DFT results

[HSEsol] GeCO4 (space group C2): calculated Eg = 4.46 eV
[HSE03] CsRbZrI6 (space group F-43m): calculated Eg = 2.36 eV
[TPSS] HfSi2N4 (space group Pm): calculated Eg = 2.56 eV
[HSE03] Sr2GeTiO6 (space group P-3m1): calculated Eg = 3.90 eV
[HSE06 hybrid DFT] InGaAs2 (space group Cm), Cm order with 44% unlike pairs: calculated Eg = 0.55 eV [experiment: Ga0.5In0.5As (alloy, F-43m): band gap 0.72 eV (polycrystal, 300 K, direct, n = 5e16 to 2.5e18 cm-3, photoconductivity)]
[DFT (PBEsol)] Pt₆GeSi₂ (space group P6̄), +2% uniaxial strain along [0001]: calculated Eg = 0.00 eV
[PBE0] In₂CS (space group P3m1): calculated Eg = 1.13 eV
[HSE06@PBE] MgPbSeTe (space group R3m): calculated Eg = 1.92 eV
[DFT (PBEsol)] KAsO₂ (space group Pbcm), -2% biaxial strain in the (100) plane: calculated Eg = 3.58 eV
[HSE06@PBE] InSe, 2D form: calculated Eg = 2.41 eV
[DFT (PBEsol)] Ga₄ZnAu (space group Pmn2₁): calculated Eg = 0.00 eV
[GW (G₀W₀@PBE)] 2H-WSe₂ (space group P6₃/mmc), -0.75% biaxial strain in the (0001) plane: calculated Eg = 1.24 eV [experiment: unstrained WSe2 (2H, P63/mmc): band gap 1.2 eV]
[DFT (PBEsol)] InYN₂ (space group P3̄m1): calculated Eg = 0.74 eV
[DFT (PBE)] NbZrPb₂O₆ (space group P4/mmm), +3% uniaxial strain along [110]: calculated Eg = 0.00 eV
[DFT (PBEsol)] ordered PbSe₀.₈₇₅Te₀.₁₂₅ (space group C2/m), +2% biaxial strain in the (100) plane: calculated Eg = 0.00 eV
[DFT (PBE)] CsCl-type CsF: calculated Eg = 6.15 eV [experiment: CsF (rocksalt, Fm-3m): band gap 9.9 eV]
[GLLB-SC] GaB₃N₃P (space group Pmm2), at 2 GPa: calculated Eg = 2.67 eV
[revTPSS] Nb₄N₅ (space group I4/m), -4.5% biaxial strain in the (100) plane: calculated Eg = 0.00 eV
[DFT (PBEsol)] Ti₂Sc₂O₇ (space group C2/m): calculated Eg = 3.65 eV
[WC] ordered Sr₀.₅Ca₀.₅Hf₀.₅Zr₀.₅O₃ (space group F4̄3m): calculated Eg = 3.44 eV
[DFT (PBE)] ordered Sn₀.₄Si₀.₆ (space group R3m): calculated Eg = 0.00 eV
[DFT (PBEsol)] Al₂AsBi (space group P4̄m2), on the lattice of Al2AsSb: calculated Eg = 0.23 eV
[HSE06@PBE] tetragonal InAgS₂, -3% biaxial strain in the (110) plane, other dimensions held: calculated Eg = 1.50 eV [experiment: unstrained InAgS2 (chalcopyrite, I-42d): band gap 1.9 eV]
[vdW-DF] anatase HfO₂, -1% biaxial strain in the (001) plane: calculated Eg = 4.52 eV [experiment: unstrained HfO2 (phase not stated): band gap 5.8 eV (approximate)]
[HSE06 hybrid DFT] ordered Zr₀.₅Ti₀.₅O₂ (space group I4̄m2): calculated Eg = 3.61 eV [experiment: Zr0.5Ti0.5O2 (alloy, Pbcn): band gap 3.65 eV (diffuse reflectance at room temperature)]
[DFT (PBE)] In₂Cu₃ScO₆ (space group C2/m): calculated Eg = 1.14 eV
[DFT (PBE)] NiPt₂Ge₂ (space group Amm2), at 5 GPa: calculated Eg = 0.00 eV
[HSE06@PBE] cristobalite-type BAsO₄: calculated Eg = 6.50 eV
[optB88-vdW] AgCuTcCl6 (space group R3): calculated Eg = 0.00 eV
[HSE06 hybrid DFT] ordered Sn₀.₂Si₀.₈C (space group R3m), +3% biaxial strain in the (0001) plane: calculated Eg = 1.84 eV
[DFT-LDA] Pb₃GeSn₂ (space group Cm): calculated Eg = 0.00 eV
[AM05] Sc2InN3 (space group C2/m): calculated Eg = 1.03 eV